{"formula": "MgCuNCl", "sg": "I-4m2", "xc": "DFT-r2SCAN", "calculated energy band gap [eV]": 0.0}
{"formula": "HfPtS4", "sg": "P2/m", "xc": "PBE+D3(BJ)", "calculated lowest direct bandgap [eV]": 0.916}
{"formula": "BaPb3", "sg": "R-3m", "case": "+2% uniaxial strain along [0001]", "xc": "DFT (LDA)", "density of states N(E) averaged over approximately E_F ± 0.4 eV [states/eV per atom]": 0.481, "energy relative to the unstrained structure [meV/atom]": 2.423, "uniaxial stress (tension positive) [GPa]": 1.248}
{"formula": "LaVAs2Cl2", "sg": "Pm", "xc": "PBE+D3(BJ)", "remark": "doubtful", "m_h* (harmonic average over directions) [m0]": 1.114}
{"formula": "Ga2NP", "sg": "P3m1", "xc": "rev-vdW-DF2", "density of states N(E) averaged over approximately E_F ± 0.4 eV [states/eV per atom]": 0.196}
{"formula": "WO2", "sg": "Fm-3m", "case": "pressure: 6 GPa", "xc": "DFT-r2SCAN", "density of states N(E) averaged over approximately E_F ± 0.2 eV [states/eV per atom]": 1.489, "average Fermi velocity [10⁵ m/s]": 2.012}
{"formula": "CaZrMn4Si4", "sg": "C2/m", "xc": "PET-OMat-S (machine-learned potential)", "remark": "without LO-TO splitting", "maximum zone-center phonon frequency (no LO-TO splitting) [cm^-1]": 429}
{"formula": "FePd", "sg": "P-6m2", "xc": "DFT-PBEsol", "lowest zone-centre optic mode frequency (negative when imaginary) [cm^-1]": 125.1}
{"formula": "GaB4P5", "sg": "Cm", "case": "+2.4% biaxial strain in the (001) plane", "xc": "GFN1-xTB (tight binding)", "average volume per atom [Å³/atom]": 14}
{"formula": "MgZn2O3", "sg": "Imm2", "xc": "DFT-PBEsol", "calculated lowest direct bandgap [eV]": 1.396, "measured": "MgZn2O3 (alloy, P63mc): band gap = 3.99 eV (film, optical transmission)"}
{"formula": "YIn2N3", "sg": "Immm", "case": "ε_biax = +1.6% in the (001) plane, all other strains zero", "xc": "HSE06@PBE", "calculated lowest direct bandgap [eV]": 1.219}
{"formula": "Ge3Si11", "sg": "Imm2", "case": "+1.5% uniaxial strain parallel to [100]", "xc": "DFT-PBE", "electron band mass [m0]": 0.30}
{"formula": "ordered Si2.5Ge0.5C2", "sg": "Cm", "xc": "PET-OMat-S (machine-learned potential)", "lowest zone-centre optic mode frequency (negative when imaginary) [cm^-1]": 160.5}
{"formula": "Li2AuCl3", "sg": "P-3m1", "xc": "DFT-HSE06", "calculated energy band gap [eV]": 2.9}
{"formula": "alpha-Sn", "sg": "Fd-3m", "case": "+1.6% uniaxial strain parallel to [001]", "xc": "PBE+D3(BJ)", "density of states N(E) averaged over approximately E_F ± 0.2 eV [states/eV per atom]": 0.068, "energy relative to the unstrained structure [meV/atom]": 1.112, "uniaxial stress (tension positive) [GPa]": 0.617}
{"formula": "Cs2NaAuCl6", "sg": "I4/mmm", "case": "pressure: 1.5 GPa", "xc": "DFT-PBE", "(V − V_0)/V_0 [%]": -9.565}
{"formula": "CuAlTi2O6", "sg": "R3", "case": "-1% uniaxial strain parallel to [1-100]", "xc": "DFT-PBE", "⟨ε_⊥⟩ [%]": 0.342}
{"formula": "Mg4S3Te", "sg": "Cm", "xc": "revPBE", "formation energy from the elements [eV/atom]": -1.2}
{"formula": "MgCd2MnS4", "sg": "Pm", "xc": "DFT-PBEsol", "formation energy from the elements [eV/atom]": -0.8}
{"formula": "Ti2W2VN5", "sg": "I4mm", "xc": "RPBE", "remark": "doubtful: it includes the strain energy of another functional's geometry", "formation energy from the elements [eV/atom]": -0.6}
{"formula": "CuCl", "case": "sheet", "xc": "GFN1-xTB (tight binding)", "m_h* (harmonic average over directions) [m0]": 7.564}
{"formula": "NiIn2", "sg": "P-3m1", "xc": "DFT-PBEsol", "remark": "doubtful: the cell is unstable against strain in DFT", "single-crystal elastic constant C11 [GPa]": 72.67, "single-crystal elastic constant C12 [GPa]": 82.55, "single-crystal elastic constant C13 [GPa]": 59.82, "single-crystal elastic constant C33 [GPa]": 151.8, "single-crystal elastic constant C44 [GPa]": -7.02}
{"formula": "w-AlN", "case": "ε_biax = +3% in the (0001) plane, all other strains zero", "xc": "SevenNet-0 (machine-learned potential)", "energy relative to the unstrained structure [meV/atom]": 27.63, "mean biaxial stress (tension positive) [GPa]": 13.12}
{"formula": "gamma-Si3N4", "sg": "Fd-3m", "xc": "revPBE", "remark": "doubtful: it includes the strain energy of another functional's geometry", "relative energy vs. the P63/m polymorph [meV/atom]": 163.4}